Calculated properties

## LuSi2NbO8 (I-4m2, No. 119), +3.6% biaxial strain in (100), no Poisson relaxation
r²SCAN results
computed E_gap: 2.9 eV

## InAlSb2 (Pmn21, No. 31), +1.5% biaxial strain in (100), no Poisson relaxation
WC results
computed E_gap: 0.2 eV

## HfZr2N3 (Immm, No. 71)
revTPSS results
computed E_gap: 0.0 eV

## beta-silicon nitride
HSE06@PBE results
computed E_gap: 5.7 eV
experiment: Si3N4 (amorphous): band gap = 5.0 eV (stoichiometric)

## TiTaSiGe (Cm), +5.4% shear strain between [001] and [010]
PBE results
computed E_gap: 0.0 eV

## beta-gallium selenide (P63/mmc, No. 194), (0001) biaxial strain, ε = +1.2%
HSE06 results
computed E_gap: 1.4 eV
experiment: unstrained GaSe (P63/mmc): band gap = 1.98 eV (295 K, optical absorption)

## PbSrZrSnO6 (P4/mmm, No. 123), under 2.5 GPa
HSE06@PBE results
computed E_gap: 3.8 eV

## ZrSiC2 (P63mc, No. 186)
LDA results
computed E_gap: 0.8 eV